{"formula": "In3NAs2(100) slab", "sg": "Imm2, No. 44", "case": "4.0-Å-thick slab", "xc": "HSE03", "ionization energy [eV]": 5.6}
{"formula": "Co2RuV3Si3(100) slab", "sg": "Imm2, No. 44", "case": "5.8-Å-thick slab", "xc": "PBEsol", "mean nearest-neighbor separation [Å]": 2.278, "film thickness measured between the outermost atomic centers [Å]": 4.073, "shortest nearest-neighbor distance [Å]": 2.192}
{"formula": "Ba3SiO5", "sg": "I4/mcm, No. 140", "experiment": "volume = 16.62 Å³/atom (diffraction)", "xc": "PBE", "cell volume per atom [Å³/atom]": 17}
{"formula": "PbBaN2C2S2Cl2", "sg": "Pm, No. 6", "xc": "rev-vdW-DF2", "average distance between Ba and its 11 nearest neighbours [Å]": 3.236, "average distance between Pb and its 11 nearest neighbours [Å]": 3.154}
{"formula": "In4Se3S", "sg": "Pm, No. 6", "xc": "PET-MAD-S 1.6+D3(BJ) (machine-learned potential)", "formation energy from the elements [eV atom⁻¹]": -0.7}
{"formula": "Si2CGe", "sg": "Cm", "case": "(010) surface, 8.6 Å film", "xc": "PBE", "remark": "doubtful: it includes the strain energy of another functional's geometry", "surface energy γ [J m⁻²]": 0.6}
{"formula": "Ga2InScO6(10-10) slab", "sg": "P-3m1, No. 164", "case": "8.6-Å-thick slab", "xc": "PBEsol", "surface energy γ [J m⁻²]": 1.0}
{"formula": "Mn2NH", "sg": "R-3m, No. 166", "xc": "r2SCAN", "density of electronic states g(E) within roughly 0.4 eV on either side of the Fermi level [states/eV per atom]": 0.481, "spin polarization near the Fermi level [%]": 4.04, "maximum local spin moment [μB]": 2.683}
{"formula": "NiCoSi4", "sg": "Imma, No. 74", "case": "neutral vacant Si site (next to 1 Co and 3 Ni), 24-atom simulation cell", "xc": "PBEsol", "density of electronic states g(E) within roughly 0.4 eV on either side of the Fermi level [states/eV per atom]": 0.327}
{"formula": "GeSiO4", "sg": "I41md, No. 109", "xc": "HSE06@PBE", "calculated VBM–CBM gap [eV]": 4.9}
{"formula": "VTaTi6C4", "sg": "Cm, No. 8", "xc": "r2SCAN", "density of electronic states g(E) within roughly 0.4 eV on either side of the Fermi level [states/eV per atom]": 0.601}
{"formula": "rock-salt PbTe", "sg": "Fm-3m", "case": "(001) surface, 9.7 Å film", "experiment": "PbTe (Fm-3m): ionisation energy = 5 eV (sum of gap and electron affinity)", "xc": "PW91", "ionization energy [eV]": 4.4}
{"formula": "B2 MgAu", "sg": "Pm-3m", "experiment": "volume = 17.48 Å³/atom (diffraction)", "xc": "r2SCAN", "cell volume per atom [Å³/atom]": 17}
{"formula": "Pb3CdO4", "sg": "P4mm, No. 99", "case": "nanosheet, number of layers: 2", "xc": "LDA", "remark": "doubtful", "ionization energy [eV]": 4.3}
{"formula": "SnZrS2Se2", "sg": "Pm, No. 6", "case": "nanosheet, 1L", "xc": "r2SCAN+rVV10", "remark": "doubtful: it includes the strain energy of another functional's geometry", "formation energy from the elements [eV atom⁻¹]": -1.0}
{"formula": "CrCoS2Br2", "case": "sheet", "xc": "r2SCAN", "total magnetic moment per atom [μB/atom]": 0.5}